Within DFT-PBEsol, a slab model of the (001) surface of SnO₂ (about 8 Å thick, with Si for the outermost Sn) is found to have a mean nearest-neighbor separation of 1.813 Å, a separation of the outermost nuclei along the surface normal of 6.317 Å and a distance from a substituted site to the nearest host atom in the film of 1.657 Å.

A (0001) slab of beta-Si₃N₄ (5.8 Å film) was studied in DFT-r2SCAN, where its ionization potential equals 6.44 eV.

A neutral gallium vacancy (site 1 of 2) in AlGa₂As₃ in P3m1, no. 156 (24-atom cell, from the pure elements) was studied in MACE-MPA-0+D3(BJ) (machine-learned potential), where its E_f equals 2.77 eV.

Within DFT-PBE, ordered Hf₀.₂₅Zr₀.₇₅O₂ in P4̄m2, no. 115 is found to have a lattice parameter a of 3.614 Å and a c-axis lattice parameter of 10.54 Å.

Chlorine replacing selenium (site 2 of 3) in ordered WSe₁.₅Te₀.₅ in P3m1, no. 156 (16.7% Cl) was studied in rev-vdW-DF2, where its lattice parameter a equals 3.331 Å, its c-axis lattice parameter equals 13.46 Å, its ⟨d⟩ from the doped site to its 3 NNs equals 2.614 Å and its relative change in volume per atom equals -0.852 %.

Within DFT-PBE, a neutral oxygen vacancy (site 3 of 6) in HfCdO₃ in Cm, no. 8 (30-atom cell) is found to have a mean outward relaxation of the nearest neighbours around the defect of 0.044 Å and a max. displacement of host atoms of 1.150 Å.

A freestanding sheet of ordered Hf₀.₈Zr₀.₂Se₂ in C2/m, no. 12 (1 layer) was studied in DFT-r2SCAN, where its ionization potential equals 5.91 eV.

Rb2Pb2Cl3IBr2 in Pmm2 was studied in MACE-MPA-0 (machine-learned potential), where its maximum phonon frequency at Γ (simulation cell) equals 230.9 cm-1.

Within DFT-HSE06, a (110) slab of chalcopyrite SnZnAs₂ (8.3 Å film) is found to have a calculated smallest valence-to-conduction band gap at the same k-point of 1.459 eV. In experiments on bulk SnZnAs2 (I-42d), the band gap is 0.59 eV (single crystal).

Within PBE+D3(BJ), a neutral sulfur vacancy (next to 1 Mo and 2 Ta) in MoWTa₂S₈ in Pmm2, no. 25 (24-atom cell) is found to have a near-Fermi-level density of states (DOS, window half-width ≈ 0.4 eV) of 0.404 states/eV per atom.

A neutral manganese-on-cadmium antisite in MnCdSe₂ in Cm, no. 8 (32-atom cell) was studied in DFT-PBEsol, where its calculated largest E_g near the Fermi energy equals 0.724 eV and its calculated highest occupied to lowest unoccupied eigenvalue gap equals 0.724 eV.

The (100) surface of AlSb in I-4m2 (5.4 Å film) was studied in DFT-PBEsol, where its calculated E_gap equals 0.00 eV. Experiment gives bulk AlSb (zincblende, F-43m) a band gap of 1.62 eV.